Simulation summary

Formula & Symmetry & System & Theory & Remark & Result & observed \\
\hline
GaSc$_4$N$_5$ & R-3m & - & GGA-PBEsol & - & density 4.920 g/cm³; mean distance to the nearest neighbour 2.203 Å; lattice constant a 3.138 Å; lattice constant c 37.94 Å; mean distance from the Ga site to its 6 nearest neighbours 2.162 Å & - \\
PdSnCu$_2$ & P-6m2 & - & GGA-PBE & - & density 8.401 g/cm³; mean distance to the nearest neighbour 2.523 Å; lattice constant a 4.051 Å; lattice constant c 4.898 Å; mean distance from the Pd site to its 6 nearest neighbours 2.630 Å & - \\
chalcopyrite copper gallium telluride & I-42d & - & GGA-PBE & - & density 5.698 g/cm³; mean distance to the nearest neighbour 2.618 Å; lattice constant a 6.100 Å; lattice constant c 12.17 Å; mean distance from the Te site to its 4 nearest neighbours 2.640 Å & density = 5.99 g/cm³ (chalcopyrite), a = 6 Å (chalcopyrite, 300 K) \\
AlCuTi & I4mm & - & GGA-PBEsol & - & density 5.435 g/cm³; mean distance to the nearest neighbour 2.588 Å; lattice constant a 2.831 Å; lattice constant c 10.55 Å; mean distance from the Ti site to its 14 nearest neighbours 2.858 Å & - \\
Sn$_2$Co$_2$CuAg$_3$ & Amm2 & - & GGA-PBEsol & - & density 9.852 g/cm³; mean distance to the nearest neighbour 2.641 Å; lattice constant a 4.503 Å; lattice constant b 5.699 Å; lattice constant c 9.752 Å; mean distance from the Co site to its 12 nearest neighbours 2.811 Å & - \\
AlAuTe$_2$ & I4/mcm & - & GGA-PBE & - & density 7.503 g/cm³; mean distance to the nearest neighbour 2.795 Å; lattice constant a 8.107 Å; lattice constant c 6.455 Å; mean distance from the Al site to its 4 nearest neighbours 2.651 Å & - \\
Ga$_2$SeS & P-3m1 & - & PBE+D3(BJ) & - & density 4.517 g/cm³; mean distance to the nearest neighbour 2.408 Å; lattice constant a 3.682 Å; lattice constant c 15.69 Å; mean distance from the Ga site to its 4 nearest neighbours 2.418 Å & - \\
Pb$_3$MnSe$_2$Te$_2$ & Pm & - & r²SCAN & not the ground state & density 7.151 g/cm³; mean distance to the nearest neighbour 2.863 Å; lattice constant a 4.638 Å; lattice constant b 4.461 Å; lattice constant c 12.23 Å; β of the conventional cell 91.06 ° & - \\
InTaZrC & P-6m2 & - & r²SCAN & - & density 9.881 g/cm³; mean distance to the nearest neighbour 2.444 Å; lattice constant a 3.230 Å; lattice constant c 14.85 Å; mean distance from the Ta site to its 3 nearest neighbours 2.199 Å & - \\
ReZnS$_4$ & P2/m & - & GGA-PBEsol & - & density 6.326 g/cm³; mean distance to the nearest neighbour 2.290 Å; lattice constant a 4.726 Å; lattice constant b 3.663 Å; lattice constant c 5.760 Å; β of the conventional cell 90.93 ° & - \\
Mg$_8$S$_7$Se & P3m1 & - & GGA-PBEsol & - & density 2.249 g/cm³; mean distance to the nearest neighbour 2.453 Å; lattice constant a 4.026 Å; lattice constant c 26.19 Å; mean distance from the Mg site to its 4 nearest neighbours 2.462 Å & - \\
AgK$_2$I$_3$ & P-3m1 & - & GGA-PBEsol & - & density 4.311 g/cm³; mean distance to the nearest neighbour 3.258 Å; lattice constant a 4.625 Å; lattice constant c 11.79 Å; mean distance from the I site to its 6 nearest neighbours 3.325 Å & - \\
In$_4$GeO$_8$ & C2/m & - & GGA-PBEsol & - & density 6.352 g/cm³; mean distance to the nearest neighbour 2.009 Å; lattice constant a 12.90 Å; lattice constant b 3.236 Å; lattice constant c 10.19 Å; β of the conventional cell 125.8 ° & - \\
bismuth oxytelluride & I4/mmm & - & GGA-PBEsol & - & density 9.651 g/cm³; mean distance to the nearest neighbour 2.549 Å; lattice constant a 3.968 Å; lattice constant c 12.62 Å; mean distance from the Te site to its 20 nearest neighbours 3.645 Å & a = 3.98, c = 12.7 Å (tetragonal layered) \\
paraelectric LN & - & - & GGA-PBEsol & - & density 4.638 g/cm³; mean distance to the nearest neighbour 1.970 Å; lattice constant a 5.184 Å; lattice constant c 13.65 Å; shortest distance from Nb to another atom 1.981 Å & a = 5.138, c = 13.499 Å (diffraction); LiNbO3 (R3c): density = 4.64 g/cm³ (298 K) \\
beta-cobalt & - & - & GGA-PBEsol & doubtful & density 9.425 g/cm³ & density = 8.73 g/cm³ (fcc, phase not stable at 20 C, measurement temperature unclear) \\
LiCoPO4 & R-3 & - & rev-vdW-DF2 & - & density 3.223 g/cm³; mean distance to the nearest neighbour 1.654 Å; lattice constant a 5.010 Å; lattice constant c 22.88 Å; shortest distance from Co to another atom 1.872 Å & - \\
Mg2CdCu3O6 & P3m1 & - & GGA-PBE & - & density 6.007 g/cm³; mean distance to the nearest neighbour 2.150 Å; lattice constant a 3.081 Å; lattice constant c 15.05 Å; mean distance from the Cu site to its 6 nearest neighbours 2.154 Å & - \\
W2SO9 & P4/mmm & - & GGA-PBE & - & density 5.759 g/cm³; mean distance to the nearest neighbour 1.829 Å; lattice constant a 3.786 Å; lattice constant c 10.94 Å; mean distance from the S site to its 6 nearest neighbours 1.806 Å & - \\
ScGdSi$_4$ & I-4m2 & - & GGA-PBEsol & - & density 4.869 g/cm³; mean distance to the nearest neighbour 2.522 Å; lattice constant a 3.821 Å; lattice constant c 14.70 Å; mean distance from the Sc site to its 12 nearest neighbours 2.993 Å & - \\
SnGeO$_3$ & R32 & - & GGA-PBE & - & density 6.146 g/cm³; mean distance to the nearest neighbour 2.035 Å; lattice constant a 5.634 Å; lattice constant c 14.11 Å; mean distance from the Sn site to its 3 nearest neighbours 2.297 Å & - \\
HgPbS$_2$ & P-4m2 & - & GGA-PBEsol & - & density 6.556 g/cm³; mean distance to the nearest neighbour 2.631 Å; lattice constant a 4.365 Å; lattice constant c 6.274 Å; mean distance from the Pb site to its 4 nearest neighbours 2.818 Å & - \\
NbTi$_3$C$_4$ & P-43m & -1% uniaxial strain along [110] & LDA & - & density 4.631 g/cm³; mean distance to the nearest neighbour 2.020 Å; shortest distance from Ti to its first shell of neighbours 2.017 Å; longest distance from Ti to its first shell of neighbours 2.021 Å; mean transverse strain 0.366 % & - \\
TaZrC2 & R-3m & - & GGA-PBEsol & - & density 10.47 g/cm³; mean distance to the nearest neighbour 2.253 Å; lattice constant a 3.208 Å; lattice constant c 15.81 Å; mean distance from the Zr site to its 6 nearest neighbours 2.315 Å & - \\